Simulation summary

According to MEAM (force field), Fe13Mn3 in P4/mmm (-0.75% biaxial strain in the (001) plane) has a cell volume per atom of 11.8 Å³/atom. According to PET-OMat-S (machine-learned potential), CoPdRuSi6 in I4mm (+2.4% biaxial strain in the (110) plane) has a cell volume per atom of 15.0 Å³/atom. At the PET-OMAD-S (machine-learned potential) level, InPPt2 in Pmn21 (-2% uniaxial strain along [001]) shows a cell volume per atom of 16.8 Å³/atom. According to PET-MAD-S 1.6 (machine-learned potential), NbW5 in Cmmm (at 3 GPa) has a cell volume per atom of 16.0 Å³/atom. According to MACE-MPA-0 (machine-learned potential), CoCu2Ni3Sn2 in Pm has a cell volume per atom of 13.3 Å³/atom. At the PET-OMAD-S (machine-learned potential) level, ordered SnZn0.5Cd1.5S0.5Se2.5 in P3m1 shows a cell volume per atom of 28.6 Å³/atom. At the MEAM (force field) level, Fe5Ni in R-3m (-0.8% biaxial strain in the (11-20) plane) shows a cell volume per atom of 13.5 Å³/atom. According to MEAM (force field), L11 CuPt in R-3m (at 6 GPa) has a cell volume per atom of 13.4 Å³/atom. At the r2SCAN level, γ-N4Sn3 (at 9 GPa) shows a cell volume per atom of 12.7 Å³/atom. At the rev-vdW-DF2 level, LiCl in F-43m shows a cell volume per atom of 20.6 Å³/atom. Experiment gives LiCl (Fm-3m) a volume of 17.00 Å³/atom (diffraction). According to PET-OMAD-S (machine-learned potential), Al5W in P6322 has a cell volume per atom of 15.1 Å³/atom. At the PBE+U level, F6LiNi3O2 in P21/c shows a cell volume per atom of 10.7 Å³/atom. At the PBEsol level, C4Ge4PbSi7 in P3m1 (at 5 GPa) shows a cell volume per atom of 14.6 Å³/atom. According to PET-OMat-S (machine-learned potential), Ag2Ru in Fm-3m has a cell volume per atom of 20.2 Å³/atom. At the r2SCAN+rVV10 level, 1T-Se2Ti in P-3m1 shows a cell volume per atom of 22.1 Å³/atom. Experiment gives Se2Ti (P-3m1) a volume of 21.60 Å³/atom (diffraction). According to r2SCAN, NZr in P63/mmc (-0.5% uniaxial strain along [0001]) has a cell volume per atom of 12.5 Å³/atom. Experimentally, unstrained NZr (Fm-3m) has a volume of 11.99 Å³/atom (diffraction). According to SevenNet-0+D3(BJ) (machine-learned potential), CdMnTe2 in R3m (-0.75% uniaxial strain along [11-20]) (remark: not the ground state) has a cell volume per atom of 32.4 Å³/atom. At the SevenNet-0+D3(BJ) (machine-learned potential) level, HfTi3O8 in P2/m (-1.5% biaxial strain in the (100) plane) shows a cell volume per atom of 10.9 Å³/atom. At the PBEsol level, CdGaInSe4 in I-4 (-3% biaxial strain in the (110) plane) shows a cell volume per atom of 25.9 Å³/atom. At the PET-MAD-S 1.6 (machine-learned potential) level, 4H-Ge in P63/mmc shows a cell volume per atom of 23.0 Å³/atom. Experiment gives Ge (Fd-3m) a volume of 22.64 Å³/atom (298 K, diffraction). At the MACE-MPA-0 (machine-learned potential) level, La5O9Y in Cm shows a cell volume per atom of 16.1 Å³/atom. According to PET-OMAD-S (machine-learned potential), MnP-type NiSi in Pnma (-1.2% biaxial strain in the (100) plane) has a cell volume per atom of 11.7 Å³/atom. As measured, unstrained NiSi (Pnma) has a volume of 12.09 Å³/atom (diffraction). At the MACE-MPA-0+D3(BJ) (machine-learned potential) level, InS in P63/mmc shows a cell volume per atom of 27.1 Å³/atom. When InS (Pnnm) is measured, the volume is 23.29 Å³/atom (diffraction). According to PBE, Sc5InN6 in C2/m (-0.5% biaxial strain in the (001) plane) has a cell volume per atom of 11.7 Å³/atom.